{"compound": "Sr2Cu(HSeO3)2(SeO3)2", "space_group": "P-1", "method": "r2SCAN+rVV10", "formation enthalpy [eV atom⁻¹]": -1.5}
{"compound": "SrCu6As4", "space_group": "I4/mmm", "method": "optB86b-vdW", "ρ [g/cc]": 6.90, "decomposition energy (negative if stable) [meV atom⁻¹]": 41, "N(E_F) [per eV per atom]": 0.32}
{"compound": "Sc6IrO12", "space_group": "R-3", "method": "r2SCAN", "remark": "the magnetic order is undecided", "maximum local moment m_max [μ_B]": 1.20, "saturation magnetic polarisation J_s [T]": 0.16, "energy advantage of parallel spin alignment over the best alternative arrangement [meV per magnetic atom]": -5}
{"compound": "Sr3Ga4O9", "space_group": "P-1", "method": "r2SCAN", "magnetic moment per atom [μB/atom]": 0.0}
{"compound": "Bi2(SeO4)(TeO3)2", "space_group": "C2/c", "method": "r2SCAN+rVV10", "magnetic moment per atom [μB/atom]": 0.0}
{"compound": "V7O13", "space_group": "P1", "method": "r2SCAN+U", "magnetic moment per atom [μB/atom]": 0.5}
{"compound": "AlTiNbO6", "space_group": "Pc", "method": "HSE06", "calculated band-gap energy [eV]": 3.8}
{"compound": "Ag2B2TeSe3 (11-1)", "space_group": "C2", "method": "r2SCAN", "E_surf [J/m2]": 0.2}
{"compound": "kusachiite (copper bismuth oxide)", "method": "r2SCAN+U+rVV10", "calculated band-gap energy [eV]": 1.8, "expt.": "band gap = 1.75 eV"}
{"compound": "AgCd2InS4", "space_group": "Cm", "method": "r2SCAN+rVV10", "atomic volume [Å^3/atom]": 25}
{"compound": "CsCl-type MgRh", "space_group": "Pm-3m", "method": "r2SCAN", "atomic volume [Å^3/atom]": 15, "expt.": "volume = 14.88 Å³/atom (diffraction)"}
{"compound": "CaNiGa2", "space_group": "Cmcm", "system": "(130) surface, no spin", "method": "r2SCAN", "E_surf [J/m2]": 1.1}
{"compound": "ZnCr2F12", "space_group": "P-1", "method": "r2SCAN+rVV10", "atomic volume [Å^3/atom]": 12}
{"compound": "Na4CrO5", "space_group": "P1", "method": "a test of r2SCAN+U's magnetic order (no splitting calculated)", "remark": "not an altermagnet", "HSE06-calculated average altermagnetic (AM) splitting of opposite-spin bands [eV]": 0.000}
{"compound": "Y2Al3Si", "space_group": "P6/mmm", "system": "non-spin-polarized", "method": "r2SCAN", "compression modulus [GPa]": 79}
{"compound": "Ca3V2O7", "space_group": "P2_1", "method": "r2SCAN+U", "atomic volume [Å^3/atom]": 12}